compound; symmetry; case; functional; remark; result; expt.
HfPtNiIn; F-43m; -; MACE-MPA-0 (machine-learned potential); -; formation enthalpy -0.63 eV/atom; -
Ti3Te(111) surface; Pm-3m; 14.1 Å film; WC; -; work function φ 3.87 eV; -
MgInSnBi(110) surface; P4mm; 14.6 Å film; PET-MAD-S 1.6 (machine-learned potential); -; E_surf 0.36 J/m²; -
Cu6Al; R-3m; -; HISS; -; calculated E_gap 0.00 eV; -
rock-salt VN; Fm-3m; -; DFT (r2SCAN); -; volume 8.7 Å³/atom; volume 8.79 Å³/atom (diffraction)
Nb13Au3; Pmmm; neutral Nb vacancy (site 4 of 6), 32-atom cell, Nb-rich; PET-OMat-S (machine-learned potential); -; E_f 2.60 eV; -
Sr2CoTaO6; Fm-3m; Rb atom occupying a Sr lattice site, 1 in 8; TASK; doubtful: the cells may be in different spin or electronic states, so their differences needn't come from the stated change; calculated energy of the lowest unoccupied state relative to the highest occupied state 0.000 eV; -
Ti5Fe4Ga; P4/mmm; (101) surface, 5.7 Å film; DFT (r2SCAN); -; calculated E_gap 0.00 eV; -
Pb2TaRuO6(11-20) surface; R-3; 11.3 Å film; DFT (r2SCAN); -; E_surf 1.22 J/m²; -
MoRu6(001) surface; C2/m; 11.9 Å film; DFT (PBEsol); -; E_surf 3.27 J/m²; -
Zr3Ru2Sn3; P-62m; -; PET-OMat-S (machine-learned potential); -; volume 20.3 Å³/atom; -
Zr2VN2(110) surface; C2/m; 4.1 Å film; DFT (LDA); -; work function φ 2.44 eV; -
Na3Ba3AsSb2; P-62m; -; PET-OMat-S (machine-learned potential); -; softest optical mode frequency at q = 0 (negative if unstable) 65.30 cm^-1; -
Pb3S2Se(010) surface; P21/m; 8.4 Å film; MS2; doubtful: it includes the strain energy of another functional's geometry; E_surf 0.32 J/m²; -
MoMnGaC; P63mc; neutral Mo-on-Ga antisite defect, 32-atom cell; DFT (r2SCAN); -; "N(E) within ~0.4 eV of EF 0.501 states/eV per atom; spin polarization near the Fermi level -2.49 %; total spin magnetic moment of the cell 19.06 μB; largest atomic spin magnetic moment 2.699 μB"; -
ZrNi4Ga; F-43m; neutral Ga vacancy, 24-atom cell, from the pure elements; DFT (LDA); doubtful: it includes the strain energy of another functional's geometry; E_f 2.31 eV; -
CuIn(100) surface; I4/m; 9.4 Å film; r2SCAN+SOC; doubtful: it includes the strain energy of another functional's geometry; E_surf 0.92 J/m²; -
Ti2MoGe2Si4; -; (001)-oriented film, about 13 Å thick (on the ordered crystal's own axes); DFT (r2SCAN); -; N(E) within ~0.2 eV of EF 0.618 states/eV per atom; -
Mg2Pd(101) surface; I4/mcm; 6.3 Å film; MS-PBEl; doubtful; N(E) within ~0.2 eV of EF 0.409 states/eV per atom; -
TiCr2; Fd-3m; Ag substituting for Ti, 12.5% Ag; hybrid DFT (HSE06); -; N(E) within ~0.4 eV of EF 0.554 states/eV per atom; -
Sr2FeAuO6; R-3; -; MACE-MPA-0 (machine-learned potential); "not the ground state; without LO-TO splitting"; top zone-centre optical mode 551 cm^-1; -
Fe2C; -; (010)-oriented film, about 10 Å thick, with Ni for the outermost Fe; DFT (r2SCAN); -; net magnetization 1.17 μB/atom; -
Co3Sn2; R-3m; neutral Sn vacancy (6-fold site), 30-atom cell; r2SCAN+rVV10; -; "N(E) within ~0.4 eV of EF 0.639 states/eV per atom; spin polarization near the Fermi level -34.81 %; total spin magnetic moment of the cell 27.04 μB; largest atomic spin magnetic moment 1.625 μB"; -
Ru7IrSi8; Fmmm; neutral Ir-on-Si antisite defect (next to 1 Ir, 7 Ru and 6 Si), 32-atom cell; HSEsol; doubtful; N(E) within ~0.4 eV of EF 0.232 states/eV per atom; -
trigonal LiNbO3; -; -; PBEsol+DMFT; -; "largest local d moment surviving at long times in the paramagnet 0.047 μB; largest instantaneous d-shell moment m_inst 1.359 μB"; -
ordered Ti4Si0.5Ge0.5C2S; Imm2; -; DFT (r2SCAN); -; formation enthalpy -1.17 eV/atom; -
Hf3Zr3ZnBi2; P31m; Si atom occupying a Bi lattice site, 1 in 12; DFT (r2SCAN); -; substitutional energy -0.64 eV; -
Sr2Pd2Ag; P4/mbm; -; SevenNet-l3i5 (machine-learned potential); -; formation enthalpy -0.49 eV/atom; -
Ge2Mg2Se3Te; Cm; -; DFT (PBEsol); -; volume 22.2 Å³/atom; -
NiGe; -; (10-10)-oriented film, about 10 Å thick, with Co for the outermost Ni; DFT (PBEsol); -; work function φ 4.68 eV; -
CePdAl3; I4mm; (100) surface, 8.5 Å film; hybrid DFT (HSE06); doubtful: it includes the strain energy of another functional's geometry; E_surf 1.53 J/m²; -
InSnI3; R-3; -; DFT (r2SCAN); -; volume 45.3 Å³/atom; -